When Li3CrF6 (space group R3) is calculated with HSE06 hybrid DFT, the V/N is 10 A^3/atom.
We ran DFT (PBEsol) on Cu2GeO3 (space group Cmc21) and found that its shear modulus is 12 GPa and its elastic modulus is 34 GPa.
When CsRh2P2 (space group I4/mmm) is calculated with r2SCAN meta-GGA, the incompressibility is 61 GPa.
When SrTi2O5 (space group Pmmn) is calculated with r2SCAN meta-GGA, the E_form is -3.4 eV per atom.
We ran r2SCAN meta-GGA on Tc5BeSi2 (space group I4/mcm) and found that its E_form is -0.4 eV per atom.
When the (001) face of NdHf3S6 (space group C2/m) is calculated with r2SCAN+rVV10, the surface formation energy is 0.7 J m⁻².
We ran r2SCAN meta-GGA on Ba7Hf(BO3)6 (space group R-3) and found that its incompressibility is 60 GPa.
When the (013) surface of Zr2TiO6 (space group P21/c) is calculated with r2SCAN meta-GGA, the surface formation energy is 1.2 J m⁻².
When Ba3Pb2Si3O11 (space group P-6) (temperature: 300) is calculated with Boltzmann equation in r2SCAN, the mean relative phonon linewidth at room temperature (r2SCAN) is 9.2 %.
We ran HSE06+D3 on RbO2 (space group Immm) and found that its V/N is 19 A^3/atom. Experimentally, RbO2 (I4/mmm) has a volume of 21.23 Å³/atom (diffraction).
When chalcopyrite-type ZnSiP2 is calculated with HSE06 hybrid DFT, the V/N is 19 A^3/atom.
When K3SbSe3 (space group P213) is calculated with r2SCAN+rVV10, the magnetization M is 0.0 μB per atom.
When InS (space group Pnnm) (temperature: 600, bands: hse06, carriers: holes, doping: 19) is calculated with phonons at Γ and the response to a field (r2SCAN), the total (electronic + ionic) dielectric constant passed to AMSET is 13.7 and the polar phonon effective energy ħω_eff is 32 meV.
We ran r2SCAN meta-GGA on Cs5SnP3 (space group C2/m) and found that its shear modulus is 6 GPa and its elastic modulus is 14 GPa.
We ran r2SCAN meta-GGA on OsTc3N2 (space group P3m1) and found that its E_form is 0.0 eV per atom.
We ran a fit to the RPA's screening (on r2SCAN's bands) on AlVO4 (space group P-1) and found that its reciprocal screening length is 1.37 Å⁻¹.
When PbSe3 (space group P21/m) is calculated with HSE06 hybrid DFT, the theoretical minimum vertical gap between the valence and conduction bands is 0.54 eV and the theoretical E_gap with SO coupling is 0.41 eV.
When LiGaAs4 (space group F222) is calculated with r2SCAN+rVV10, the V/N is 22 A^3/atom.
We ran r2SCAN+U on Co2Pt3O8 (space group P4332) and found that its density is 9.00 g/cm3 and its energy above the convex hull of competing phases is 100 meV per atom.
When K2Se2 (space group P-62m) is calculated with r2SCAN+rVV10, the magnetization M is 0.0 μB per atom.
We ran r2SCAN meta-GGA on InCrS3 (space group R-3) (remark: the magnetic order is undecided) and found that its magnetization M is 0.6 μB per atom.
We ran r2SCAN meta-GGA on the (01-18) face of MgBe3B2N2 (space group R3m) and found that its surface formation energy is 2.0 J m⁻².
We ran r2SCAN+U on CrO2 (space group P-31m) and found that its density is 4.97 g/cm3, its energy above the convex hull of competing phases is 85 meV per atom and its electronic DOS g(E_F) is 0.22 per eV per atom. As measured, CrO2 (rutile, P42/mnm) has a density of 4.83 g/cm³.
We ran r2SCAN meta-GGA on Rb3NaEr2(IO3)F9 (space group R3m) and found that its E_form is -3.1 eV per atom.
We ran HSE06 with spin-orbit coupling on PbYBiZrO6 (space group P4bm) and found that its HSE06-calculated overall uniaxial share of spin polarisation at the conduction band edge is 50 %, its valley splitting energy at the top of the valence band with the HSE06 hybrid functional is 16 meV and its HSE06+SOC band gap indirectness (E_dir − E_g) is 0.12 eV.
We ran r2SCAN meta-GGA on the (001) face of BaSnIr2O6 (space group Cmcm) and found that its surface formation energy is 0.7 J m⁻².
We ran r2SCAN meta-GGA on Li3Pt2In3 (space group P-4m2) (wavelength: 633, thickness: 10) and found that its smallest principal value of ħω_p is 6.01 eV, its second-highest principal plasma energy divided by the highest is 1, its power reflection coefficient at 633 nm is 79 %, its Q_LSP (−ε′/ε″) at 633 nm is 2.17, its L* is 81 and its CIE a* is 13.
We ran r2SCAN meta-GGA on WFe2B3 (space group Cmcm) and found that its E_form is -0.3 eV per atom.
When Li2TiS3 (space group C2/m) is calculated with rev-vdW-DF2, the density is 2.69 g/cm3 and the energy above the convex hull of competing phases is 9 meV per atom.
We ran r2SCAN meta-GGA on the (103) face of Ir3AlSi3 (space group P41212) and found that its surface formation energy is 1.8 J m⁻².
We ran r2SCAN+rVV10 on TmAgTe2 (space group P3m1) (remark: 4f moments left out) and found that its magnetization M is 0.0 μB per atom.
When Cs2NaPd3IrTe6 (space group R-3m) is calculated with r2SCAN+rVV10, the incompressibility is 35 GPa.